Within PBE+D3(BJ), trigonal ZnGeN₂ (zinc germanium dinitride) [P3m1] ((0001) plane strained biaxially by +1.5%) is found to have a V/N of 12 Å³ per atom. In the lab, unstrained ZnGeN2 (Pna21) shows a volume of 11.40 Å³/atom (diffraction).
Within optB88-vdW, orthorhombic Sn₂GeSi [Pmm2] is found to have a V/N of 29 Å³ per atom.
monoclinic SrLa₂P₂Cl₂ [Cc] ((001) plane strained biaxially by +0.5%) was studied in DFT (PBE), where its V/N equals 27 Å³ per atom.
trigonal Al₃NPSb [P3m1] (+3% [112̄0] uniaxial strain) was studied in TPSS, where its V/N equals 19 Å³ per atom.
trigonal HgZnSTe [P3m1] (under 3 GPa) was studied in SevenNet-0 (machine-learned potential), where its V/N equals 26 Å³ per atom.
Within DFT-LDA, 24R-carborundum is found to have a V/N of 10 Å³ per atom. Experiment gives it a volume of 10.37 Å³/atom (24-layer polytype, diffraction).
hexagonal TaNb₂C₃ [P6̄m2] ((0001) plane strained biaxially by +1.2%) was studied in PET-MAD-S 1.6 (machine-learned potential), where its V/N equals 13 Å³ per atom.
Within r2SCAN+D3(BJ)-ATM, orthorhombic Al₂PAs [Pmn2₁] is found to have a V/N of 21 Å³ per atom.
Within DFT (PBEsol), monoclinic CsH₂PO₄ (caesium dihydrogen phosphate) [P2₁/m] (-1.5% [001] uniaxial strain) is found to have a V/N of 14 Å³ per atom. Experiment gives unstrained CsH2PO4 (P21/m) a volume of 14.67 Å³/atom (diffraction).
Within DFT (PBE), trigonal HfTiRuN₃ [P3m1] is found to have a V/N of 10 Å³ per atom.
Within PET-MAD-S 1.6 (machine-learned potential), rhombohedral Cd₅S₄Te [R3m] is found to have a V/N of 27 Å³ per atom.
cubic Ca₂FeI₆ [Fm3̄m] was studied in MACE-MPA-0 (machine-learned potential), where its V/N equals 36 Å³ per atom.
monoclinic CoPt₃GeSi₃ [Pm] ((010) plane strained biaxially by -1%) was studied in DFT (PBE), where its V/N equals 15 Å³ per atom.
Within DFT (PBEsol), cubic Zr₃VC₄ [Pm3̄m] is found to have a V/N of 12 Å³ per atom.
monoclinic Ta₄Ru₂N₃ [C2/m] ((001) plane strained biaxially by +0.75%) was studied in r2SCAN meta-GGA, where its V/N equals 13 Å³ per atom.
Within PBE+U, orthorhombic Gd₁₁Pd₄Zn₉ [Cmmm] is found to have a V/N of 23 Å³ per atom.
orthorhombic WSe₂ (tungsten(IV) selenide) [Pnma] was studied in rVV10, where its V/N equals 22 Å³ per atom. Experimentally, WSe2 (P63/mmc) has a volume of 20.26 Å³/atom (diffraction).
rhombohedral Cs₄MnAs₂Cl₁₂ [R3̄m] (+0.75% [11̄00] uniaxial strain) was studied in DFT (PBEsol), where its V/N equals 29 Å³ per atom.
Within DFT (PBE), rhombohedral AlSb (aluminium antimonide) [R3̄m] (remark: doubtful: the k-mesh, or the interpolation on it, may be too coarse) is found to have a V/N of 23 Å³ per atom. Experiment gives AlSb (F-43m) a volume of 28.86 Å³/atom (diffraction).
Within PET-OMAD-S (machine-learned potential), cubic YScAuGa [P4̄3m] ((001) plane strained biaxially by -1.6%) is found to have a V/N of 20 Å³ per atom.
monoclinic GdGaO₃ (gadolinium orthogallate) [C2/m] was studied in DFT (PBE), where its V/N equals 13 Å³ per atom.
tetragonal BaPbNb₂O₆ [P4/mmm] (under 10 GPa) was studied in DFT (PBEsol), where its V/N equals 13 Å³ per atom.
Within PET-MAD-S 1.6 (machine-learned potential), zincblende aluminum monophosphide [F4̄3m] (under 3 GPa) is found to have a V/N of 20 Å³ per atom.
hexagonal Al₂PBr [P6̄m2] was studied in rev-vdW-DF2, where its V/N equals 26 Å³ per atom.